Computed values

orthorhombic lithium tantalum oxide Li3TaO4 (space group Pmn21) | r2SCAN meta-GGA | V/N: 11.2 Å3/atom [experiment: Li3TaO4 (C2/c): volume 9.43 Å³/atom (293 K, diffraction)]
monoclinic WZrGe2Si2 (space group C2) | rSCAN (remark: doubtful: it includes the strain energy of another functional's geometry) | E_f: -0.23 eV/atom
monoclinic ordered Ta0.5Nb0.5Al3 (space group C2/m), +0.8% [001] uniaxial strain | r2SCAN meta-GGA | electronic density of states near the Fermi level (within about 0.4 eV): 0.140 states/eV per atom | elastic strain energy: 0.829 meV/atom | longitudinal stress in uniaxial tension (+) or compression (−): 2.157 GPa
cubic ErGa3 intermetallic (space group Pm-3m), external pressure of 15 GPa | AM05+U | net magnetic moment μ: 0.75 μ_B/atom
tetragonal strontium titanium tin oxide Sr2TiSnO6 (space group I4/m) | DFT-LDA (remark: doubtful) | hole conductivity effective mass (directional harmonic mean): 1.780 m_0
β-TaNO | DFT (PBEsol) | average distance from the Ta site to its 7 nearest neighbors: 2.088 Å
Ti2Te3 (space group P-31c), -0.8% uniaxial strain along [0001] | DFT (PBEsol) | V/N: 23.6 Å3/atom
sphalerite (ZnS) | DFT-LDA | V/N: 18.5 Å3/atom [experiment: volume 19.78 Å³/atom (diffraction)]
cubic ordered Sc0.75In0.25N (space group P-43m) | GW (G0W0 from PBEsol) | computed minimum direct band gap: 2.938 eV
L10 NiZn (space group P4/mmm) | DFT (PBEsol) | V/N: 11.3 Å3/atom [experiment: volume 12.19 Å³/atom (diffraction)]
rhodochrosite (MnCO3), in the ferromagnetic phase | DFT (PBE) | E_f: -1.41 eV/atom [experiment: MnCO3 (R-3c): formation enthalpy -894.1 kJ/mol, or -1.853 eV/atom (298 K)]
trigonal vanadium tin sulfide VSn2S6 (space group P-3m1), external pressure of 3 GPa | DFT-LDA | spin polarisation of the electronic states near the Fermi level: 74.07 % | maximum site-projected spin moment: 1.013 Bohr magnetons
orthorhombic platinum palladium nickel silicide PtPd2Ni3Si3 (space group Amm2), (010) biaxial strain, ε = +1.6% | WC | electronic density of states near the Fermi level (within about 0.2 eV): 0.257 states/eV per atom
orthorhombic ordered Ta0.5Nb0.5As0.5P0.5 (space group Imm2), (010) biaxial strain, ε = +1.5% | DFT (PBE) | average vF: 3.313 10⁵ m/s
trigonal Mg4As2O9 (space group P-3), ordering with P-3 symmetry, 25% of pairs unlike | MACE-MPA-0 (machine-learned potential) | V/N: 12.0 Å3/atom
hexagonal praseodymium copper carbide PrCu3C2 (space group P6/mmm) | PET-OMat-S (machine-learned potential) | Hill shear modulus: 34.72 GPa | Hill-averaged Young's modulus: 96.43 GPa | stiffness matrix element C11: 215.4 GPa | stiffness matrix element C12: 96.66 GPa | stiffness matrix element C13: 123.4 GPa | stiffness matrix element C33: 182.6 GPa
monoclinic Pt2Ni3Cu5 intermetallic (space group C2/m), +1.5% [100] uniaxial strain | DFT (PBE) | unit-cell edge length a: 4.537 Å | b lattice parameter: 12.98 Å | lattice constant c: 4.507 Å | D_calc: 11.75 g cm⁻³ | mean NN distance: 2.558 Å | min. Ni–1NN distance: 2.552 Å
Si4C3Ge (space group P3m1) | DFT-LDA | electronic density of states near the Fermi level (within about 0.2 eV): 0.221 states/eV per atom
tetragonal AuCs2SbCl6 (space group P4/mmm) | PET-MAD-S 1.6 (machine-learned potential) | V/N: 32.0 Å3/atom
CaCu5-type LaNi5 (space group P6/mmm), +1.6% biaxial strain in the (0001) plane | PET-OMat-S (machine-learned potential) | elastic strain energy: 4.943 meV/atom | mean in-plane normal stress in the tension-positive convention: 3.418 GPa
trigonal ordered Sc0.5Ga0.5N (space group P3m1), at the lattice parameters of ScAlN2 | DFT (PBE) | Hill shear modulus: 55.82 GPa | Hill-averaged Young's modulus: 151.5 GPa | stiffness matrix element C11: 276.9 GPa | stiffness matrix element C12: 141.5 GPa | stiffness matrix element C13: 139.8 GPa
orthorhombic WO2Cl2 (space group Pmc21), -1% [100] uniaxial strain | PBE0@PBE | computed minimum direct band gap: 3.977 eV [experiment: unstrained WO2Cl2 (Cc): band gap 2.8 eV (UV-vis diffuse reflectance)]
tetragonal Ba2PVO6 (space group P4/mmm) | PET-OMat-S (machine-learned potential) | stiffness matrix element C44: 89.20 GPa
trigonal TiSiC2 (space group P3m1) | DFT (PBEsol) | D_calc: 3.582 g cm⁻³ | mean NN distance: 1.930 Å | unit-cell edge length a: 3.191 Å | lattice constant c: 10.51 Å | average distance from the Ti site to its 4 nearest neighbors: 2.002 Å